DFT results

monoclinic Al3Ga3P2As2Sb2 (space group Pc), 2/2 superlattice by GGA-PBE (remark: doubtful: it includes the strain energy of another functional's geometry) -> formation energy -0.30 eV per atom
Fe2Pt4CuNi (space group Pmma), 2 + 2 superlattice by MACE-MPA-0 (machine-learned potential) -> bulk modulus 215 GPa
Zn2PI, freestanding sheet, two monolayers in the same orientation, iodine above phosphorus by HSE -> calculated band gap 1.60 eV
NiClBr, freestanding sheet, two monolayers in the same orientation, chlorine above nickel by PBE+D3(BJ) (remark: doubtful) -> largest spin moment on one atom 1.438 μB, binding energy of the two layers 0.242 J/m²
InAlAs2 (space group R3m) by GGA-PBE -> volume 26.4 Å³ per atom
monoclinic PdPtGeSi (space group Pm), 1/1 superlattice by GGA-PBEsol -> density of states within about 0.4 eV of the Fermi level 0.281 states/eV per atom
hexagonal Mg2AuAgZn2 (space group P-6m2) by MS2 -> density of states within about 0.4 eV of the Fermi level 0.275 states/eV per atom
HfTiSi2O8 (space group Cmmm), 1 + 1 superlattice by GGA-PBE -> volume 10.0 Å³ per atom
triclinic Sc2TaNbO8 (space group P-1), 2/2 superlattice by MACE-MPA-0 (machine-learned potential) -> formation energy -3.28 eV per atom
cubic CoTa2 (space group Fm-3m) by GGA-PBE -> magnetic moment 0.21 μB per atom
Ge2Sb2S5, sheet, two layers, turned 180°, S over S by r2SCAN+rVV10 -> binding energy of the two layers 0.178 J/m²
monoclinic Ag2Cu2NiPdSn2 (space group Pm), 3/3 superlattice by GGA-PBEsol -> density of states within about 0.4 eV of the Fermi level 0.406 states/eV per atom
NiBr2, freestanding sheet, 180°-twisted bilayer, Br-on-Br stacking by GGA-PBE -> electron affinity 5.15 eV
AgAu (space group P4/mmm), 1 + 1 superlattice by GGA-PBEsol -> density 15.11 g/cm³, lattice constant a 2.843 Å, lattice constant c 4.145 Å, mean distance from Au to its 12 nearest neighbours 2.873 Å, mean distance from Ag to its 12 nearest neighbours 2.873 Å
orthorhombic PtPdGe2 (space group Pmn2_1) by r2SCAN+rVV10 -> density of states within about 0.4 eV of the Fermi level 0.274 states/eV per atom
CdCl2, freestanding sheet, parallel-stacked bilayer, Cl on top of Cl by PET-OMAD-S+D3(BJ) (machine-learned potential) -> binding energy of the two layers 0.168 J/m²
cubic Zr4H7O (space group P-43m) by GGA-PBEsol (remark: doubtful: it includes the strain energy of another functional's geometry) -> formation energy -0.99 eV per atom
orthorhombic Cu4CoNiSn2 (space group Amm2), 1/1 superlattice by GGA-PBEsol (remark: doubtful: it includes the strain energy of another functional's geometry) -> formation energy -0.03 eV per atom
HgPbMg2Se4 (space group P3m1), 2 + 2 superlattice by MS2 -> hole mass (harmonic mean over directions) 0.309 m_e
orthorhombic TaNbAsP (space group Imm2), 1/1 superlattice by PBE+SOC -> density of states within about 0.4 eV of the Fermi level 0.221 states/eV per atom
hcp Al (space group P6_3/mmc) by EAM (force field) -> volume 17.1 Å³ per atom; vs observed: Al (Fm-3m): volume = 16.60 Å³/atom (diffraction)
PbSiGe2 (space group R3m) by PET-OMAD-S (machine-learned potential) -> formation energy 0.23 eV per atom
orthorhombic MnFe6Co (space group Amm2) by GGA-PBEsol -> lattice constant a 3.943 Å, lattice constant b 7.893 Å, lattice constant c 5.568 Å, density 8.604 g/cm³, mean distance to the nearest neighbour 2.409 Å, mean distance from Fe to its 8 nearest neighbours 2.414 Å
tetragonal Ni4Co (space group I4/m) by SevenNet-l3i5 (machine-learned potential) -> formation energy 0.00 eV per atom
CsMgBr3 (space group P63/mmc) by HSE06@PBE -> calculated band gap 5.40 eV
trigonal GeSiCSn (space group P3m1) by r2SCAN+rVV10 -> density of states within about 0.4 eV of the Fermi level 0.058 states/eV per atom
PdFeCoNi (space group Pmmm) by EAM (force field) -> bulk modulus 155 GPa
ScGe2SbS5, freestanding sheet, 180°-twisted bilayer, S-on-S stacking by DFT-LDA (remark: doubtful) -> work function 6.50 eV
tetragonal NaAgCl2 (space group P4/mmm), 1/1 superlattice by BLYP -> static dielectric constant 12.9
MoS2, freestanding sheet, bilayer, one layer rotated by 180°, S at the hollow site by PBE+D3(BJ) -> electron affinity 4.18 eV
CdF2, freestanding sheet, bilayer, parallel stacking, F above subsurface F by PBE+D3(BJ) -> binding energy of the two layers 0.198 J/m²
trigonal ZrWC (space group P3m1) by PET-MAD-S 1.6 (machine-learned potential) -> bulk modulus 211 GPa